How well do first-principles methods describe YAG (Y3Al5O12) (Ia-3d)?

Young's modulus. Calculations give 286 GPa with SCAN, 291 GPa with HSEsol, 285 GPa with LAK, 282 GPa with DFT-LDA, 243 GPa with RPBE, 282 GPa with HSE06 hybrid DFT, 283 GPa with r2SCAN meta-GGA, 286 GPa with r²SCAN+D4, 265 GPa with rev-vdW-DF2, 255 GPa with DFT (PBE), 270 GPa with vdW-DF-cx, 246 GPa with revPBE, 266 GPa with DFT (PBEsol) and 283 GPa with PBE0. Measurements give 282 GPa and 300 GPa (ceramic).

Electronic dielectric constant. Calculations give 3.21 with r²SCAN with independent particles and HSE06's gap, on the r²SCAN structure, 3.65 with DFT-LDA, 3.67 with DFT (PBEsol), 3.29 with PBE0, 3.4 with r²SCAN+D3, 3.3 with HSE06 hybrid DFT, 3.26 with B3LYP, 3.3 with r²SCANh, 3.21 with r²SCAN shifted to the HSE06 gap, 3.63 with DFT (PBE), 3.4 with r2SCAN meta-GGA, 3.03 with r²SCAN with independent particles and G0W0's gap, on the r²SCAN structure, 3.17 with r²SCAN0 and 3.63 with PBE+D3. In the lab it is 3.5 (garnet).

C12. Calculations give 118 GPa with r²SCAN0, 113 GPa with r2SCAN meta-GGA, 112 GPa with HSE06 hybrid DFT, 104 GPa with rVV10, 102 GPa with DFT (PBE), 113 GPa with PBE0, 111 GPa with DFT (PBEsol), 116 GPa with r²SCAN+rVV10, 115 GPa with r²SCAN+D3, 107 GPa with PBE+D3, 115 GPa with r²SCANh, 120 GPa with DFT-LDA, 95 GPa with RPBE and 114 GPa with r²SCAN+D4. Measurements give 106.4 GPa (single crystal) and 111.2 GPa (garnet, single crystal, 300 K).

Debye temperature. Calculations give 765 K with r²SCAN0, 750 K with r²SCAN+D3, 748 K with r²SCAN+rVV10, 741 K with B3LYP, 745 K with HSE06 hybrid DFT, 701 K with revPBE, 738 K with DFT-LDA, 745 K with PBE0, 749 K with r²SCAN+D4, 745 K with r2SCAN meta-GGA, 721 K with PBE+D3, 721 K with DFT (PBEsol), 711 K with DFT (PBE) and 722 K with rev-vdW-DF2. Experiment gives 750 K (single crystal), 747 K (garnet, from elastic constants), 754 K (cubic, single crystal) and 741 K (from elastic constants).

Bulk modulus. Calculations give 173 GPa with PBEsol, Reuss's bound at 300 K, on the crystal relaxed again in that, 186 GPa with HSE06 hybrid DFT, 187 GPa with r2SCAN meta-GGA, 180 GPa with r²SCAN, Reuss's bound at 300 K, 185 GPa with MS2, 186 GPa with PBE0, 161 GPa with PET-OMat, Reuss's bound at 300 K, on a structure that the potential relaxed and DFT didn't, 177 GPa with rev-vdW-DF2, 168 GPa with DFT (PBE), 180 GPa with DFT (PBEsol), 197 GPa with r²SCAN0, 195 GPa with HSEsol, 177 GPa with PBE+D3 and 194 GPa with DFT-LDA. In the lab it is 180.3 GPa (garnet).

Density. Calculations give 4.58 g/cm³ with SCAN, 4.57 g/cm³ with DFT (PBEsol), 4.57 g/cm³ with HSE06 hybrid DFT and 4.55 g/cm³ with r2SCAN meta-GGA. In the lab it is 4.54 g/cm³ (garnet, single crystal), 4.55 g/cm³ (garnet, specific gravity), 4.56 g/cm³ (298 K, Ce-activated) and 4.553 g/cm³ (298 K).